Compound & Space group & System & Functional & Remark & Result & experimental value \\
\hline
ErP & P63/mmc & - & PET-OMat-S (machine-learned potential) & without LO-TO splitting & highest zone-center phonon frequency 314 cm-1 & - \\
BaTiSe$_3$ (barium titanium selenide) & P3m1, #156 & [0001]–[11-20] shear strain: +3% & PBE0 & - & calculated band gap 1.88 eV & unstrained BaTiSe3 (P31c): band gap 0.2 eV (lowest absorption edge in polarised infrared transmission) \\
C$_6$Al$_2$Cl$_{10}$N$_2$S$_4$ & P-1, #2 & at 1 GPa & rVV10 & - & hole mass (harmonic mean over directions) 2.727 m_e & - \\
Pb$_4$SnSe$_2$Te$_3$ & R3m, #160 & at 1 GPa & TASK & - & calculated band gap 1.02 eV & - \\